Simulation summary

crystal & symmetry & case & functional & result & lab value \\
\hline
inverse perovskite SnCa$_{3}$O & - & +1.5% biaxial strain parallel to (110) & DFT-HSE06 & volume per atom 23 Å3/atom & unstrained SnCa3O (Pm-3m): volume = 22.59 Å³/atom (diffraction) \\
ZnHgSSe & R3m, no. 160 & -1% biaxial strain parallel to (0001) & r2SCANh & theoretical band-gap energy 0.6 eV & - \\